First-principles data

- RuPd5GeSi2 (Amm2), neutral Vac(Pd) defect (site 1 of 3), 36 atoms per supercell, pure elements as reference: r2SCAN formation enthalpy 1.2 eV
- TlSe-type KInS2 (I4/mcm): PET-OMAD-S (machine-learned potential) V/N 25 Å3/atom; vs measured: KInS2 (C2/c): volume = 27.91 Å³/atom (diffraction)
- LiTl2TiCl6 (P-3m1), (10-10) surface, 17.8 Å film: MS-PBEl EA 3.7 eV
- spinel Mg2SiO4, Be(Si) defect, site fraction 1/4: GAM M_tot per cell 2 Bohr magnetons, maximum atom-resolved spin moment 0.348 Bohr magnetons
- MgNiSi (I4/mmm), neutral Vac(Si) defect, 30 atoms per supercell, pure elements as reference: SevenNet-l3i5 (machine-learned potential) formation enthalpy 1.6 eV
- Ru2Co4PtGeSi4 (I4mm): r2SCAN electronic DOS in a window of about ±0.4 eV centered on the Fermi energy 0.415 states/eV per atom, spin polarisation near the Fermi level 3.30 %, maximum atom-resolved spin moment 0.943 Bohr magnetons
- Ag3CuAl2, (110) film, about 9 Å thick (on the ordered crystal's own axes), with Au for the outermost Ag: PBEsol average nearest-neighbor distance 2.584 Å, separation of the outermost nuclei along the surface normal 6.792 Å, minimum distance d_min from a substitution site to any atom in the rest of the slab 2.553 Å
- CaFeTeO6 (P312), neutral O interstitial, 27-atom cell: r2SCAN calculated maximum gap around the Fermi energy 0.447 eV, calculated HOMO-LUMO gap 0.000 eV
- 2H-TaS2 (P63/mmc), Hf(Ta) defect, site fraction 1/8: LDA (remark: doubtful: the cells may differ in a second way, such as a distortion that only some of them made, so their differences needn't come from the stated change) electronic DOS in a window of about ±0.4 eV centered on the Fermi energy 0.600 states/eV per atom
- As (C2/m): PBEsol electronic DOS in a window of about ±0.4 eV centered on the Fermi energy 0.421 states/eV per atom
- FeRhCoGa (F-43m): SevenNet-0 (machine-learned potential) G_VRH 25.49 GPa, Young's modulus (Voigt–Reuss–Hill average) 73.35 GPa, c11 207.8 GPa, c12 197.3 GPa, c44 62.11 GPa, Poisson's ratio from the Hill-averaged bulk and shear moduli 0.439
- Cd4SSeTe2 (I-42m), As(S) defect, site fraction 1/4: r2SCAN calculated maximum gap around the Fermi energy 0.801 eV, calculated HOMO-LUMO gap 0.000 eV
- MgCu2-type CeNi2, Mn(Ni) defect, site fraction 1/16: r2SCAN lattice constant a 7.115 Å, ⟨dNN⟩ (dopant site, 6-fold coordination) 2.578 Å, ΔV/V (per-atom volumes) -0.209 %
- Pd6HfGe4 (P-6m2): PBEsol electronic DOS in a window of about ±0.4 eV centered on the Fermi energy 0.364 states/eV per atom
- WRuNi2 (P4/mmm): HSEsol V/N 12 Å3/atom
- ZrPtGa (P-62m): optB88-vdW electronic DOS in a window of about ±0.4 eV centered on the Fermi energy 0.376 states/eV per atom
- HfVGa (P4/nmm), (100) face, film thickness 5.5 Å: LDA electron work function 4.1 eV
- Ni3Fe4Cu (Cmmm): EAM (force field) G_VRH 49.27 GPa, Young's modulus (Voigt–Reuss–Hill average) 131.6 GPa, maximum phonon frequency at Γ (simulation cell) 293.0 cm-1, Poisson's ratio from the Hill-averaged bulk and shear moduli 0.336, polycrystalline longitudinal sound velocity 4.882 km/s, speed of sound (shear waves, polycrystal) 2.429 km/s
- LiHTe (Pmc21), (110) surface, 7.4 Å film: r²SCAN+D4 (remark: doubtful: it includes the strain energy of another functional's geometry) surface energy γ 0.2 J/m²
- PbCd2Sn2Te5 (Cm): r2SCAN mean nearest-neighbour (NN) distance of tin for a coordination number of 6 3.163 Å, mean nearest-neighbour (NN) distance of cadmium for a coordination number of 6 3.099 Å
- TiIr3O8 (R-3), F(O) defect (next to 3 Ir), site fraction 1/16: PBEsol+DMFT largest paramagnetic-state d-shell local moment at long times 0.022 Bohr magnetons, highest instantaneous on-site magnetic moment of the d electrons 1.153 Bohr magnetons
- Ti2MoAl3, (100) slab, roughly 8 angstroms thick, using the ordered phase's crystallographic axes, outermost aluminum atoms replaced by gallium: PBEsol electron work function 4.1 eV
- orthorhombic CaTiO3 (Pnma), Bi(Ca) defect, Bi doping level: 25%: r2SCAN (remark: doubtful) M_tot per cell 0.264 Bohr magnetons, maximum atom-resolved spin moment 0.055 Bohr magnetons
- BaPtP2 (P2/m): OFR2 electronic DOS in a window of about ±0.4 eV centered on the Fermi energy 0.124 states/eV per atom